| Compound | Space group | Case | experiment | Functional | Remark | Result |
|---|---|---|---|---|---|---|
| TaAsTe | #129 | - | - | MACE-MPA-0 (machine-learned potential) | - | elastic stiffness constant C44 3.15 GPa; Poisson's ratio ν_H in the Hill approximation 0.324 |
| PbSn₂HgTe₄ | #65 | - | - | r2SCAN meta-GGA | - | E_f -0.26 eV per atom |
| ScInSe₃ | #160 | - | - | PET-OMAD-S+D3(BJ) (machine-learned potential) | - | elastic stiffness constant C44 15.38 GPa; Poisson's ratio ν_H in the Hill approximation 0.321 |
| Sc₂FeGa₄Ge₂ | #139 | - | - | PBEsol+DMFT | - | calculated energy band gap 0.00 eV |
| lead oxalate | #15 | +1.6% (010) biaxial strain, out-of-plane dimension fixed | - | r²SCAN+rVV10 | - | strain energy per atom 1.298 meV per atom; avg. in-plane stress (+ = tension) 1.480 GPa |
| bismuth oxysulfide | #58 | at 4.5 GPa | Bi2O2S (Pnnm): a = 3.874 Å (X-ray diffraction, on the paper's own axes) | HSE06 hybrid DFT | - | cell length a 3.776 Å; unit cell dimension b 11.74 Å; unit-cell edge length c 3.775 Å; mass density 9.562 g/cm³; average distance from each atom to its closest neighbor 2.449 Å; distance from sulfur to the closest atom in its first coordination shell 3.144 Å |
| silicon | #12 | +1.2% (010) biaxial strain | - | PET-MAD-S 1.6 (machine-learned potential) | - | strain energy per atom 3.756 meV per atom; avg. in-plane stress (+ = tension) 2.259 GPa |
| PdAg₄Zn₄ | #139 | - | - | r²SCAN+D3(BJ)-ATM+SOC | - | density of states N(E) averaged over approximately E_F ± 0.2 eV 0.298 states/eV per atom |
| CuInBr₄ | #82 | - | - | DFT (PBEsol) | - | elastic stiffness constant C33 18.16 GPa; elastic stiffness constant C44 8.86 GPa; Poisson's ratio ν_H in the Hill approximation 0.215; longitudinal sound speed in the polycrystalline material 1.829 km/s; polycrystalline transverse sound velocity 1.102 km/s; elastic-constant Debye temperature T_D 115.9 K |
| Sn6C5Si5 | P3m1 | - | - | MACE-MPA-0 (machine-learned potential) | - | G_H 31.78 GPa; VRH Young's modulus 85.80 GPa; elastic stiffness constant C11 129.6 GPa; elastic stiffness constant C12 69.49 GPa; elastic stiffness constant C13 76.74 GPa; elastic stiffness constant C33 158.7 GPa |
| Hf₄Fe₃Pt | #123 | - | - | HSE12s | - | calculated energy band gap 0.00 eV |
| MgZrGa₆ | #8 | - | - | r²SCAN+D3(BJ)-ATM | doubtful: it includes the strain energy of another functional's geometry | E_f -0.26 eV per atom |
| Pt3Ir2Al | Cmmm | - | - | DFT (PBEsol) | without LO-TO splitting | highest optical phonon frequency at Γ 310 cm^-1 |
| Ca2La2Pd2CuAg | Cm | - | - | r²SCAN+SOC | - | density of states N(E) averaged over approximately E_F ± 0.2 eV 0.668 states/eV per atom |
| ordered Cd₀.₄Hg₀.₄Zn₀.₂Se₀.₆S₀.₄ | #8 | +2% (100) biaxial strain, out-of-plane dimension fixed | - | AM05 | - | calculated E_g^dir 0.188 eV |
| Mg₂PbO₄ | #12 | - | - | MACE-MPA-0+D3(BJ) (machine-learned potential) | - | E_f -2.08 eV per atom |